Calculated properties

1. BaSeAsPO8 (space group Cm): HSE electron effective mass m* 0.82 m0
2. tetragonal BaPd$_{2}$InGe (space group P4/nmm): PET-OMAD-S (machine-learned potential) min. optical phonon freq. at Γ (imag. as negative) 32.29 cm^-1
3. (10$\bar{1}$1) rhombohedral Cu$_{7}$In$_{6}$ surface (space group R$\bar{3}$m), 13.3 Å slab: HSE theoretical band gap E$_{g}$ 0.00 eV
4. (010) orthorhombic BeZnTe$_{2}$ surface (space group Pna2$_{1}$), 4.1 Å slab: HSE12 theoretical smallest direct gap 3.806 eV
5. tetragonal Ta$_{2}$NbCo$_{2}$Cu (space group I4/mmm): HSE12s (remark: doubtful: it includes the strain energy of another functional's geometry) ΔH$_{mix}$ relative to Ta$_{3}$Co$_{2}$Cu (P4/mmm) and Nb$_{3}$Co$_{2}$Cu (P4/mmm) -15.04 meV per atom
6. monoclinic TaWMo$_{3}$ (space group Cm): PET-OMAD-S (machine-learned potential) G$_{H}$ 91.03 GPa, Hill Young's modulus E$_{H}$ 243.7 GPa, polycrystalline Poisson's ratio ν (Hill average) 0.338, longitudinal acoustic velocity (polycrystalline average) 5.215 km s⁻¹, polycrystalline shear wave velocity 2.577 km s⁻¹, elastic Debye temperature θ$_{D}$ 343.1 K
7. (010) orthorhombic Au$_{2}$CuSn$_{3}$ surface (space group Cmcm), 11.2 Å slab: PET-OMAD-S (machine-learned potential) surface formation energy 0.68 J m-2
8. tetragonal Ni$_{8}$Al (space group I4/mmm): EAM (force field) c$_{44}$ 126.2 GPa, polycrystalline Poisson's ratio ν (Hill average) 0.313, longitudinal acoustic velocity (polycrystalline average) 5.759 km s⁻¹, polycrystalline shear wave velocity 3.005 km s⁻¹, elastic Debye temperature θ$_{D}$ 450.8 K
9. tetragonal Ba$_{12}$AlZn$_{2}$ (space group I4/m): r²SCAN crystallographic density D$_{x}$ 3.873 g/cm³, mean nearest-neighbour distance 3.512 angstrom, a 11.02 angstrom, c 12.74 angstrom, avg. distance from Al to its 8 NNs 3.519 angstrom, avg. distance from Zn to its 8 NNs 3.511 angstrom
10. orthorhombic HfCoSi (space group Pnma): DFT-LDA density of states within about 0.4 eV of the Fermi energy 0.690 states/eV per atom
11. (001) tetragonal MgHfSb surface (space group P4/nmm), 14.7 Å slab: GGA-PBEsol workfunction 3.80 eV
12. NaBe4As3 (space group R-3m), neutral O interstitial, 32-atom cell: HSE theoretical largest gap near E$_{F}$ 1.291 eV, theoretical energy of the lowest unoccupied state relative to the highest occupied state 1.291 eV
13. Mg3PtAu2 (space group P4/mmm), (101) surface, 9.1 Å film: BEEF-vdW density of states within about 0.2 eV of the Fermi energy 0.358 states/eV per atom
14. trigonal ZrSn$_{2}$Se$_{6}$ (space group P$\bar{3}$m1), neutral Se self-interstitial, 36-atom supercell, elemental reference states: HSE06+D3(BJ) (remark: doubtful: it includes the strain energy of another functional's geometry) ΔE$_{f}$ 1.35 eV
15. tetragonal CuHg$_{2}$AlSe$_{4}$ (space group I$\bar{4}$): r²SCAN a 5.918 angstrom, c 11.54 angstrom, crystallographic density D$_{x}$ 6.634 g/cm³, mean nearest-neighbour distance 2.478 angstrom, avg. distance from Hg to its 4 NNs 2.690 angstrom
16. TaMnCo2 (space group Fm-3m): r²SCAN a 5.949 angstrom
17. Ti3InO (space group Cmcm), neutral O vacancy, 30-atom cell: r²SCAN mean outward relaxation of the nearest neighbours around the defect -0.014 angstrom, maximum displacement of a host atom from its unrelaxed position 0.048 angstrom
18. TaMnNi3Rh3 (space group Amm2): r²SCAN heat of formation -0.36 eV/atom
19. tetragonal ScPt$_{6}$Al (space group P4/mmm), Ga substitutional on Pt (next to 4 Al and 8 Pt), 1 out of 24: HSE density of states within about 0.4 eV of the Fermi energy 0.352 states/eV per atom
20. (100) orthorhombic CuGe$_{2}$P$_{3}$ surface (space group Imm2), 7.6 Å slab: HSE theoretical band gap E$_{g}$ 0.41 eV; vs experiment: bulk CuGe2P3 (phase not stated): band gap 0.9 eV (298 K)
21. (110) tetragonal MnFe$_{3}$PtNi$_{3}$ surface (space group P4mm), 3.7 Å slab: GGA-PBEsol workfunction 4.81 eV
22. monoclinic Cu$_{4}$Ag$_{2}$Al$_{9}$ (space group C2): r²SCAN crystallographic density D$_{x}$ 5.391 g/cm³, mean nearest-neighbour distance 2.594 angstrom, a 4.765 angstrom, b-axis lattice constant 13.46 angstrom, c 6.859 angstrom, β angle of the conventional unit cell 93.28 deg
23. monoclinic Sr$_{2}$IrCdIn (space group Cm): GGA-PBEsol heat of formation -0.29 eV/atom
24. orthorhombic Cd$_{2}$HgZnTe$_{4}$ (space group Amm2), Cu substitutional on Zn, 1 out of 4: rMS-RPBEl theoretical largest gap near E$_{F}$ 0.381 eV, theoretical energy of the lowest unoccupied state relative to the highest occupied state 0.000 eV
25. tetragonal nickelous oxide (space group P4$_{2}$/mmc): r2SCAN+rVV10 cell volume per atom 9.6 Å3/atom; vs experiment: NiO (Fm-3m): volume 9.12 Å³/atom (diffraction)
26. BaAu11Zn (space group C2/m): BLYP density of states within about 0.4 eV of the Fermi energy 0.278 states/eV per atom
27. tetragonal Sc$_{2}$FeAg (space group P4/mmm): r²SCAN a 3.143 angstrom, c 7.046 angstrom
28. tetragonal NiCu$_{8}$ (space group I4/mmm): r2SCAN+rVV10 heat of formation 0.01 eV/atom
29. LaAu$_{2}$, (110)-oriented slab, roughly 8 Å in thickness, outermost Au sites occupied by Pt: HSE workfunction 3.46 eV
30. (100) tetragonal germanium surface (space group P4$_{3}$2$_{1}$2), 11.9 Å layer with hydrogen surface passivation: optB88-vdW (remark: doubtful: it includes the strain energy of another functional's geometry) surface formation energy with respect to the bulk and H$_{2}$ molecules 0.451 J m-2
31. trigonal Mg$_{3}$Ag$_{2}$Ga$_{4}$Al$_{2}$ (space group P$\bar{3}$m1): HSE density of states within about 0.4 eV of the Fermi energy 0.228 states/eV per atom
32. rhombohedral NbMo$_{6}$ (space group R$\bar{3}$), neutral Mo on the Nb site, supercell size: 35 atoms: HSE12 density of states within about 0.4 eV of the Fermi energy 0.397 states/eV per atom